1. Li4Cr3AlO8 (space group C2): PBE+U energy of formation -2.57 eV/atom
2. Li2AuAs (space group Fm-3m): PBE+D4 (remark: without LO-TO splitting) top optical phonon 373 cm-1
3. La2MnAlO6 (space group P4/mmm): PBEsol (remark: doubtful) spin polarisation near the Fermi level -51.21 %
4. AgCuGeSe3 (space group Cm): PBEsol density of states within about 0.2 eV of the Fermi level 0.170 states/eV per atom
5. Sn3SiO8 (space group Immm): PBE mean electron mass 0.21 m_e
6. Hf2SSe3 (space group P3m1): LDA computed band gap 0.18 eV; vs lab value: Hf2SSe3 (alloy, P-3m1): band gap 1.35 eV (300 K, optical absorption edge)
7. magnesium niobate (space group P4_2/mnm): SevenNet-0 (machine-learned potential) lowest optical phonon at the zone centre (negative if imaginary) -119.0 cm⁻¹
8. LaLuAl2O6 (space group Imm2): PBEsol computed band gap 4.36 eV
9. CuAu-ordered GaAlN2: GW (G₀W₀@PBEsol) computed smallest direct gap 4.101 eV
10. Ti6CN5 (space group C2/m): r2SCAN density of states within about 0.4 eV of the Fermi level 0.354 states/eV per atom
11. aluminum phosphide (space group P-6m2): SCAN energy of formation -0.15 eV/atom; vs lab value: AlP (F-43m): formation enthalpy -166.5 kJ/mol, or -0.8628 eV/atom (single crystal, 298 K)
12. NiCu3 (space group R-3m): PBEsol density of states within about 0.2 eV of the Fermi level 0.511 states/eV per atom, mean Fermi velocity 5.519 10⁵ m/s, spin polarisation near the Fermi level -7.67 %, largest spin moment on one atom 0.148 μB, Drude plasma energy (mean over directions) 6.519 eV, Drude plasma energy (in the basal plane) 6.739 eV